ScAl2N3 (Pmn21, no. 31) by r2SCAN -> mean atomic volume 11 Å³ per atom
Ca4Ni3CoSi8O24 (P2, no. 3) by r2SCAN+U -> mean atomic volume 11 Å³ per atom
NiTi6N7 (P21/m, no. 11) by r2SCAN -> mean atomic volume 10 Å³ per atom
CsMn2SbBr2 (P-42m) by r2SCAN+rVV10 -> mean atomic volume 32 Å³ per atom
Pt2ZnAl (I4/mmm, no. 139) by r2SCAN -> mean atomic volume 14 Å³ per atom
TcAg2Zn (P-31m, no. 162) by r2SCAN -> mean atomic volume 16 Å³ per atom
YSi2N3 (Amm2, no. 38) by r2SCAN -> mean atomic volume 13 Å³ per atom
TiV2S7 (P21/m, no. 11) by r2SCAN+rVV10 -> mean atomic volume 18 Å³ per atom
CoAgAs (P21/m) by r2SCAN+rVV10 -> mean atomic volume 15 Å³ per atom
ErH2(BH4) (I4/mmm, no. 139) by r2SCAN+rVV10 -> mean atomic volume 9 Å³ per atom
TaCo3 (Pmma) by r2SCAN -> mean atomic volume 13 Å³ per atom; vs measured: TaCo3 (Pm-3m): volume 12.36 Å³/atom (diffraction)
SrTaSO7 (Aea2, no. 41) by r2SCAN -> mean atomic volume 14 Å³ per atom